{"compound": "Ga2SeTe2", "space_group": "R-3m", "method": "optB88-vdW", "calculated E_gap [eV]": 0.00, "expt.": "Ga2SeTe2 (defect zincblende with ordered vacancy planes, F-43m): band gap 1.22 eV (optical transmission and reflectance)"}
{"compound": "Lu2TiCo3", "space_group": "P2/m", "method": "PBEsol", "calculated E_gap [eV]": 0.00}
{"compound": "Ti2NbAu", "space_group": "Fm-3m", "method": "r2SCAN", "calculated E_gap [eV]": 0.00}
{"compound": "Al5InAs6", "space_group": "P-31m", "system": "-3% uniaxial strain along [1-100], other dimensions held", "method": "HSE06", "calculated E_gap [eV]": 0.00}
{"compound": "TiV2Au", "space_group": "F-43m", "method": "r2SCAN", "calculated E_gap [eV]": 0.00}
{"compound": "BaTa2O6", "space_group": "Pbam", "method": "SOGGA", "calculated E_gap [eV]": 2.89, "expt.": "BaTa2O6 (orthorhombic): band gap 4.1 eV"}
{"compound": "BeZnSi2P4", "space_group": "I-4", "method": "HSE06", "calculated E_gap [eV]": 1.99}
{"compound": "Ca4NPTe", "space_group": "Cmcm", "method": "HSE06", "calculated E_gap [eV]": 1.54}
{"compound": "AlGa3P2Sb2", "space_group": "C2", "system": "(100) plane strained biaxially by -3%, remaining dimensions unchanged", "method": "HSE06", "calculated E_gap [eV]": 1.66}
{"compound": "Mg2PtZn", "space_group": "P4/mmm", "method": "r2SCAN+SOC", "calculated E_gap [eV]": 0.00}
{"compound": "NiCu4Sn", "space_group": "F-43m", "system": "at the lattice parameters of AuCu4Sn", "method": "HSEsol", "calculated E_gap [eV]": 0.00}
{"compound": "Sr4Po3S", "space_group": "Pm-3m", "method": "HSE06", "calculated E_gap [eV]": 2.45}
{"compound": "AlRuGa", "space_group": "Cmcm", "method": "HSEsol", "remark": "doubtful", "calculated E_gap [eV]": 0.32}
{"compound": "Ir2PdIn2Ga", "space_group": "I4mm", "method": "HSE06", "calculated E_gap [eV]": 0.00}
{"compound": "ordered In0.25Al0.75As", "space_group": "P-43m", "system": "[001] axis strained by +1.6%, remaining dimensions unchanged", "method": "r2SCAN", "calculated E_gap [eV]": 1.76}
{"compound": "B1 AlN", "system": "(001) biaxial strain, ε = +1%", "method": "HSE06", "calculated E_gap [eV]": 5.78, "expt.": "unstrained AlN (wurtzite, P63mc): band gap 6.2 eV (300 K, direct)"}